Computed values

Crystal	Symmetry	Case	measured	Functional	Volume per atom [Å^3/atom]
Hf2RuCu	Fm-3m	-	-	DFT (r2SCAN)	17
Ba2TlTaO6	Fm-3m	-	-	DFT (r2SCAN)	15
TaAg2Cu3	P4mm	at 8 GPa	-	HSEsol+SOC	14
Al4Pt2GaSi	P-6m2	-	-	HISS	16
10H-silicon carbide	P3m1	at 16 GPa	SiC (P3m1) at ambient pressure: volume = 10.34 Å³/atom (diffraction)	hybrid DFT (HSE06)	10
Ti4ZnC2P	P-6m2	-	-	DFT (PBEsol)	13
InGa2AlSb4	P-42m	biaxial ε_∥ = +2%, (001) plane	-	SevenNet-l3i5 (machine-learned potential)	32
NaKSeS	P3m1	-	-	WC	28
VNbP2	P-3m1	-	-	DFT (PBEsol)	14
ZrAuCu	P-6m2	-	-	MACE-MPA-0 (machine-learned potential)	17
AgInSe2	R-3m	-1.5% uniaxial strain along [1-100]	unstrained AgInSe2 (I-42d): volume = 27.00 Å³/atom (diffraction)	DFT-LDA	21
Rb2ZnGeSe4	I-42m	-	-	DFT (PBEsol)	27